| formula | space group | system | functional | remark | result | lab value |
|---|---|---|---|---|---|---|
| monoclinic Ni3IrSi4 | Pm | - | SevenNet-0 (machine-learned potential) | without LO-TO splitting | highest phonon wavenumber at q = 0 (without LO–TO splitting) 396 1/cm | - |
| In4PBi3 | Amm2 | +1% uniaxial strain along [010] | DFT (LDA) | doubtful | lattice parameter a 4.341 angstrom; cell length b 10.98 angstrom; longest P bond length in the first coordination shell 2.943 angstrom | - |
| orthorhombic TiHfC2 | Pmmn | +2.25% (010) biaxial strain | DFT (PBE) | - | electronic DOS in a window of about ±0.2 eV centered on the Fermi energy 0.144 states/eV per atom; average in-plane stress (tensile positive) 11.04 GPa | - |
| Janus SnSSe | - | - | DFT (LDA) | - | C13 21.15 GPa; C33 32.92 GPa; C44 12.45 GPa; Poisson's ratio (Hill) 0.257 | - |
| MgCo6Ge3Si3 | P-6m2 | +2.4% biaxial strain in the (0001) plane, other dimensions held | DFT (PBEsol) | - | electronic DOS in a window of about ±0.4 eV centered on the Fermi energy 0.569 states/eV per atom | - |
| hcp metallic rhodium | P63/mmc | - | DFT (PBE) | - | average volume per atom 14.2 Å³/atom | Rh (Fm-3m): volume = 13.75 Å³/atom (diffraction) |
| trigonal Zn2SSe | P3m1 | -1.5% (0001) biaxial strain | PET-MAD-S 1.6 (machine-learned potential) | - | average volume per atom 20.7 Å³/atom | - |
| tetragonal VTaSc2O8 | I-4 | +3% (001) biaxial strain | DFT (r2SCAN) | - | average volume per atom 11.1 Å³/atom | - |